formula & space group & functional & volume [A^3/atom] & measured \\
\hline
zircon (ZrSiO$_4$) & - & SevenNet-l3i5 (machine-learned potential) & 11.3 & volume = 10.90 Å³/atom (diffraction) \\
PbRuO$_4$ & P-42$_1$m & DFT (PBEsol) & 12.4 & - \\
SnSiGe2 & R3m & DFT (PBE) & 25.8 & - \\
ordered Sn$_{0.5}$Ge$_{0.5}$O$_2$ & I4$_1$md & rigid-ion Morse (force field) & 10.7 & - \\